tetragonal Cs2FBr (#123)
functional: LDA
volume: 36.2 Å³/atom

cubic Mg3Cu3As4 (#215), ε_biax = +2% in the (001) plane
functional: PET-OMat-S (machine-learned potential)
volume: 20.6 Å³/atom

rock-salt PbSe (Fm-3m)
functional: SCAN
volume: 29.1 Å³/atom
observed: volume 28.71 Å³/atom (diffraction)

black As
functional: PBE+D3(BJ)
volume: 21.7 Å³/atom
observed: volume 22.43 Å³/atom (diffraction)

rhombohedral InSbSe2Te (#160)
functional: PET-OMat-S+D3(BJ) (machine-learned potential)
volume: 27.2 Å³/atom

Sn3Zn2CdS3Se3 (P31m)
functional: PET-OMAD-S (machine-learned potential)
volume: 27.9 Å³/atom

NiAs-type SnCu, -3% [0001] uniaxial strain
functional: PBEsol
volume: 18.0 Å³/atom
observed: unstrained SnCu (P63/mmc): volume 19.33 Å³/atom (diffraction)

tetragonal SrTi2ZrO6 (#123), pressurized to 8 GPa
functional: MACE-MPA-0 (machine-learned potential)
volume: 11.4 Å³/atom

hexagonal SrIn2SbP (#186)
functional: PBE
volume: 31.0 Å³/atom

orthorhombic ZrRu2Nb2N5 (#44)
functional: MACE-MPA-0 (machine-learned potential)
volume: 10.9 Å³/atom

trigonal Au3Ag4In5 (#156), ε_biax = +1% in the (0001) plane
functional: PBE+D3(BJ)
volume: 20.4 Å³/atom

tetragonal ZrTi2N3 (#139)
functional: PET-OMAD-S (machine-learned potential)
volume: 10.3 Å³/atom